DFT results

With rigid-ion Morse (force field), we obtain for CoZnO2 (P-6m2) (remark: doubtful: it relaxed to a cell whose proportions differ from the given one's by over 8%) a bulk modulus of 145 GPa.
With DFT (PBE), we obtain for ZnGeO2 (P4/nmm) a lattice constant a of 3.861 Å, a lattice constant c of 8.256 Å, a density of 4.587 g/cm³ and a mean distance to the nearest neighbour of 2.071 Å.
With rev-vdW-DF2, we obtain for NbMoSe2Te2 (P3m1) a formation energy of -0.53 eV/atom.
With AM05, we obtain for BiVAs2Br2 (Pmm2) a calculated band gap of 0.00 eV.
With PET-OMAD-S (machine-learned potential), we obtain for indium aluminum antimonide (InAl2Sb3) (P3m1) a bulk modulus of 46 GPa.
Calculations on a freestanding sheet of mercuric iodide (lattice parameters set to CdI2 values) with DFT (PBE) yield a mean distance to the nearest neighbour of 3.059 Å, a height between the outermost atoms of 3.542 Å and a mean distance from the Hg site to its 6 nearest neighbours of 3.059 Å.
Calculations on AuAg2In3 (Amm2) (+2% uniaxial strain along [100], other dimensions held) with DFT (PBE) yield a density of states within about 0.2 eV of the Fermi level of 0.286 states/eV per atom.
Calculations on scandium indium gallium oxide (ScInGa2O6) (P3m1) with DFT (PBE) (remark: doubtful: it includes the strain energy of another functional's geometry) yield a formation energy of -2.06 eV/atom.
With LAK, we obtain for a freestanding sheet of ordered AlTe0.5Se0.5 (+2% in-plane biaxial strain) (remark: doubtful) an ionization potential of 5.62 eV.
With DFT (PBEsol), we obtain for Cu3Zn (R-3m) a volume of 11.7 Å³/atom.
Calculations on Ge2CO2 (I-4m2) (-0.5% (001) biaxial strain) with PBE+D3 (remark: without LO-TO splitting) yield a highest zone-center phonon of 772 cm-1.
Calculations on TaRu (Pm-3m) (on the lattice of ZrRu) with DFT (PBE) yield a density of states within about 0.2 eV of the Fermi level of 1.744 states/eV per atom, an elastic constant C11 of 48.12 GPa, an elastic constant C12 of 225.6 GPa and an elastic constant C44 of 51.42 GPa.
With DFT (PBEsol), we obtain for LaNi4Cu intermetallic (P-6m2) (under uniaxial strain of +1.5% in the [0001] direction, other dimensions fixed) a calculated band gap of 0.00 eV. When unstrained LaNi4Cu (Haucke compound, P6/mmm) is measured, the band gap is 0 eV (a metal, no gap).
Calculations on lead bismuth hafnium oxide (PbBi2HfO6) (Pmm2) with DFT (r2SCAN) (remark: doubtful) yield a hole mass (harmonic mean over directions) of 1.165 m_e.
With rev-vdW-DF2, we obtain for GaGe2SbSe5 (P3m1) (remark: doubtful: the gap is so narrow that the bands may be crossed or inverted) a calculated smallest direct gap of 0.391 eV.
Calculations on Co4Mn3Al intermetallic (Im-3m) with MACE-MPA-0 (machine-learned potential) (remark: without LO-TO splitting) yield a highest zone-center phonon of 365 cm-1.
Calculations on NiAs-type NbS (P63/mmc) (+3% biaxial strain in the (0001) plane) with DFT (r2SCAN) yield a lattice constant a of 3.394 Å, a lattice constant c of 6.480 Å, a density of 6.422 g/cm³, a mean distance to the nearest neighbour of 2.542 Å, a shortest distance from Nb to its first shell of neighbours of 2.542 Å and a longest distance from Nb to its first shell of neighbours of 2.542 Å. Measurements on unstrained NbS (NiAs type, P63/mmc) find a = 3.32, c = 6.46 Å (with excess S, X-ray powder diffraction).
With DFT (PBEsol), we obtain for lead hafnate (I4/m) a density of 8.687 g/cm³, a mean distance to the nearest neighbour of 2.013 Å, a lattice constant a of 12.98 Å, a lattice constant c of 3.934 Å and a mean distance from the Pb site to its first shell of neighbours of 2.228 Å.
With hybrid DFT (HSE06), we obtain for Li7VO6 (R3) a calculated smallest direct gap of 3.172 eV.
With GFN1-xTB (tight binding), we obtain for indium gallium phosphide (In2GaP3) (P3m1) (uniaxially strained by -0.75% along [0001]) a volume of 24.8 Å³/atom.
Calculations on nickel manganese antimonide (NiMnSb) (I-4m2) with WC (remark: not the ground state) yield a density of states within about 0.4 eV of the Fermi level of 0.559 states/eV per atom and a largest spin moment on one atom of 3.695 μB. Experimentally, NiMnSb (F-43m) has an ordered moment of 3.85 μB (for Mn, XMCD sum rules).
Calculations on Zr8C3N5 (C2/m) (C2/m ordering, 29% unlike pairs) with PET-OMat-S (machine-learned potential) yield a volume of 12.5 Å³/atom.
Calculations on Pb2SnTiO6 (R3m) with MACE-MPA-0 (machine-learned potential) (remark: without LO-TO splitting) yield a highest zone-center phonon of 720 cm-1.
Calculations on PtPdNi2Si4 (Pm) (+2% biaxial strain in the (100) plane) with DFT (PBE) yield a lattice constant a of 5.325 Å, a lattice constant b of 3.518 Å, a lattice constant c of 5.994 Å, a density of 7.858 g/cm³, a mean distance to the nearest neighbour of 2.359 Å and a shortest distance from Pt to its first shell of neighbours of 2.412 Å.